Simulation summary

We ran rVV10 on C8H6N2O2Se4 (P-1) (remark: without LO-TO splitting) and found that its highest Γ-point phonon frequency is 3059 cm-1.

When cristobalite-type GeO2 (P41212, tetragonal) is calculated with DFT (PBEsol) (remark: without LO-TO splitting), the highest Γ-point phonon frequency is 908 cm-1. When GeO2 (rutile, P42/mnm) is measured, the highest zone-centre phonon is 870 cm⁻¹ (single crystal, nonpolarized backscattering Raman).

When CO2 (P42/mnm, tetragonal) (at p = 2 GPa) is calculated with HSE06+D3 (remark: without LO-TO splitting), the highest Γ-point phonon frequency is 2436 cm-1. As measured, CO2 (alpha-CO2 (cubic), Pa-3) has a highest zone-centre phonon of 2344 cm⁻¹ (film, 65 K, infrared transmission spectroscopy).

We ran DFT (r2SCAN) on AsBGaP (R3m, rhombohedral) (remark: without LO-TO splitting) and found that its highest Γ-point phonon frequency is 716 cm-1.

We ran PET-MAD-S 1.6 (machine-learned potential) on ordered Hg0.75Zn0.25S (Amm2, orthorhombic) (remark: without LO-TO splitting) and found that its highest Γ-point phonon frequency is 300 cm-1.

When Rh3Y2Zr2 (R-3m, rhombohedral) is calculated with MACE-MPA-0 (machine-learned potential) (remark: without LO-TO splitting), the highest Γ-point phonon frequency is 188 cm-1.

When Ge2LiP3 (Imm2, orthorhombic) is calculated with hybrid DFT (HSE06) (remark: without LO-TO splitting), the highest Γ-point phonon frequency is 465 cm-1.

When C4H12Br6O4Ta2 (P-1, triclinic) is calculated with HSE06+D3(BJ) (remark: without LO-TO splitting), the highest Γ-point phonon frequency is 3197 cm-1.

We ran SevenNet-l3i5 (machine-learned potential) on Sn4SSeTe2 (P4/mmm) (remark: without LO-TO splitting) and found that its highest Γ-point phonon frequency is 140 cm-1.

We ran SevenNet-l3i5 (machine-learned potential) on GeNiV (P-6m2, hexagonal) (remark: without LO-TO splitting) and found that its highest Γ-point phonon frequency is 314 cm-1.

We ran DFT (PBEsol) on Br6Li2Pt (Fm-3m, cubic) (remark: without LO-TO splitting) and found that its highest Γ-point phonon frequency is 250 cm-1.

We ran SevenNet-l3i5+D3(BJ) (machine-learned potential) on Al2O6ScY (P-3m1, trigonal) (remark: without LO-TO splitting) and found that its highest Γ-point phonon frequency is 769 cm-1.

When Al2Co4NiRu (Cmmm, orthorhombic) is calculated with MACE-MPA-0 (machine-learned potential) (remark: without LO-TO splitting), the highest Γ-point phonon frequency is 327 cm-1.

When NOSn4 (I41md, tetragonal) is calculated with DFT (PBEsol) (remark: without LO-TO splitting), the highest Γ-point phonon frequency is 389 cm-1.

When CoIn6Mn5 (Immm, orthorhombic) is calculated with SevenNet-0 (machine-learned potential) (remark: without LO-TO splitting), the highest Γ-point phonon frequency is 234 cm-1.

When Ag5Al2 (I4/mmm) is calculated with DFT (PBEsol) (remark: without LO-TO splitting), the highest Γ-point phonon frequency is 238 cm-1.

We ran PET-OMat-S (machine-learned potential) on Sc3Pb7 (Cmmm) (remark: without LO-TO splitting) and found that its highest Γ-point phonon frequency is 155 cm-1.

When NiPt7 (Fm-3m, cubic) is calculated with DFT (PBEsol) (remark: without LO-TO splitting), the highest Γ-point phonon frequency is 214 cm-1.

When CdPbS4Tl2 (I-42m, tetragonal) is calculated with DFT (PBEsol) (remark: without LO-TO splitting), the highest Γ-point phonon frequency is 304 cm-1.

We ran SevenNet-0 (machine-learned potential) on Cd2S3Sn2Te (Cm, monoclinic) (remark: without LO-TO splitting) and found that its highest Γ-point phonon frequency is 237 cm-1.

We ran MACE-MPA-0 (machine-learned potential) on NiO6Ta2 (Cmmm, orthorhombic) (remark: not the ground state; without LO-TO splitting) and found that its highest Γ-point phonon frequency is 866 cm-1.

When Ca2Ni2O5 (P4/mmm, tetragonal) is calculated with DFT (PBEsol) (remark: without LO-TO splitting), the highest Γ-point phonon frequency is 601 cm-1.

When Cu3Ni3Zr2 (R32, rhombohedral) is calculated with MACE-MPA-0 (machine-learned potential) (remark: without LO-TO splitting), the highest Γ-point phonon frequency is 243 cm-1.

When Pd3Pt2 (I4/mmm, tetragonal) is calculated with MACE-MPA-0 (machine-learned potential) (remark: without LO-TO splitting), the highest Γ-point phonon frequency is 196 cm-1.

When CdGeK2O4 (I-4, tetragonal) is calculated with MACE-MPA-0 (machine-learned potential) (remark: without LO-TO splitting), the highest Γ-point phonon frequency is 691 cm-1.

When Cd2S3Se3Zn4 (P3m1, trigonal) is calculated with PET-MAD-S 1.6+D3(BJ) (machine-learned potential) (remark: without LO-TO splitting), the highest Γ-point phonon frequency is 326 cm-1.

When Cd2Mg2Te5Zn (Imm2, orthorhombic) is calculated with PET-OMat-S (machine-learned potential) (remark: without LO-TO splitting), the highest Γ-point phonon frequency is 276 cm-1.

When Ti4MoAl3 (P4/mmm) is calculated with PET-OMat-S (machine-learned potential) (remark: without LO-TO splitting), the highest Γ-point phonon frequency is 312 cm-1.

When NbRu6Si5 (Cmmm) is calculated with DFT (PBEsol) (remark: without LO-TO splitting), the highest Γ-point phonon frequency is 428 cm-1.

When CsTlF2 (Amm2) is calculated with optB88-vdW (remark: doubtful: it relaxed to a cell whose proportions differ from the given one's by over 8%; without LO-TO splitting), the highest Γ-point phonon frequency is 220 cm-1.

When Ag7Ni3 (C2/m, monoclinic) is calculated with PET-OMat-S (machine-learned potential) (remark: without LO-TO splitting), the highest Γ-point phonon frequency is 194 cm-1.

When Mn2NbTe6 (C2/m, monoclinic) is calculated with rVV10 (remark: without LO-TO splitting), the highest Γ-point phonon frequency is 244 cm-1.